First-principles data

1. monoclinic ordered Ge₀.₇₅Si₀.₂₅O₂ [Cc]: DFT-PBE calculated density 5.561 g/cm3, nearest-neighbor distance averaged over all atoms 1.845 Å, length of lattice vector a 5.711 Å, lattice constant b 17.72 Å, length of lattice vector c 5.257 Å, lattice angle β of the conventional cell 122.9 degrees
2. Mg4SeTe3 [P3m1], -1% biaxial strain in the (0001) plane: PET-MAD-S 1.6 (machine-learned potential) E_strained − E_unstrained 1.280 meV per atom, average in-plane stress (σxx + σyy)/2 (tensile > 0) -0.663 GPa
3. rhombohedral Bi₂Sb₂Se₃Te₃ [R3m], -2% uniaxial strain parallel to [11̄00]: PBE+D3(BJ) E_strained − E_unstrained 2.195 meV per atom, tension-positive uniaxial stress -1.167 GPa
4. trigonal lanthanum yttrium titanium oxide (La₂YTi₃O₉) [P3̄m1], external pressure of 8 GPa: DFT-PBE length of lattice vector a 5.494 Å, length of lattice vector c 6.707 Å, calculated density 6.197 g/cm3, nearest-neighbor distance averaged over all atoms 2.092 Å, minimum first-shell coordination distance d_min of Ti 1.939 Å, maximum first-shell Ti–neighbour separation r_max 1.943 Å
5. orthorhombic Fe-Co-Pt compound Fe₂Co₃Pt₃ [Fmmm], with the lattice vectors of Fe₂Co₃Ni₃: DFT (r2SCAN) (remark: doubtful) spin polarization ratio near the Fermi energy -51.25 %
6. Mo4S5Se3 [Pm], Pm order with 35% unlike pairs: SevenNet-l3i5+D3(BJ) (machine-learned potential) enthalpy of formation -0.9 eV/atom
7. Ge3Si [P3m1]: DFT-PBE length of lattice vector a 4.006 Å, length of lattice vector c 13.14 Å, calculated density 4.471 g/cm3, nearest-neighbor distance averaged over all atoms 2.448 Å
8. cubic Mn-Pt-Al-Sn compound MnPtAlSn [F4̄3m], with the lattice vectors of MnNiAlSn: DFT-PBE nearest-neighbor distance averaged over all atoms 2.730 Å, average Pt-site bond length (8 nearest neighbors) 2.730 Å
9. monoclinic hafnium platinum selenide (HfPtSe₄) [C2/m], under biaxial strain of +3.6% in the (100) plane: PBE+D3(BJ) DOS within ~0.2 eV of EF 0.155 states/eV per atom, E_strained − E_unstrained 18.28 meV per atom, average in-plane stress (σxx + σyy)/2 (tensile > 0) 3.553 GPa
10. orthorhombic yttrium nickel carbide (YNiC₂) [Amm2], under biaxial strain of -2% in the (001) plane: DFT (r2SCAN) length of lattice vector a 3.537 Å, lattice constant b 4.400 Å, length of lattice vector c 6.072 Å, calculated density 6.033 g/cm3, nearest-neighbor distance averaged over all atoms 1.817 Å, minimum first-shell coordination distance d_min of Ni 1.920 Å [expt.: YNiC2 (Amm2): a = 3.572, b = 4.507, c = 6.032 Å (single crystal, 320 K, single-crystal X-ray diffraction, on the paper's own axes)]
11. cubic Zr-Cu-Au compound ZrCu₂Au [Fm3̄m]: DFT-PBE mean atomic volume 16 Å³ per atom
12. cubic Li-Rh-Ga compound Li₂RhGa [F4̄3m]: DFT (LDA) wavenumber of the lowest-lying optical phonon at the Brillouin zone centre (negative if imaginary) 194.2 cm-1
13. orthorhombic indium niobate [Cmmm], under biaxial strain of +2% in the (001) plane: GW (G0W0@LDA) computed energy gap 3.3 eV
14. RbGaO2 [Fd-3m], +2% biaxial strain in the (001) plane: DFT-PBEsol computed smallest valence-to-conduction band gap at the same k-point 2.461 eV
15. Zn6GaAl3O12 [Cm]: DFT (r2SCAN) length of lattice vector a 27.74 Å, lattice constant b 3.129 Å, length of lattice vector c 5.416 Å, calculated density 5.202 g/cm3, nearest-neighbor distance averaged over all atoms 1.927 Å, lattice angle β of the conventional cell 93.73 degrees
16. rhombohedral Na₂BiSbO₆ [R3], +1% biaxial (0001) strain at constant perpendicular cell length: DFT-PBE (remark: doubtful) hole eff. mass (directional harmonic avg.) 6.088 m_e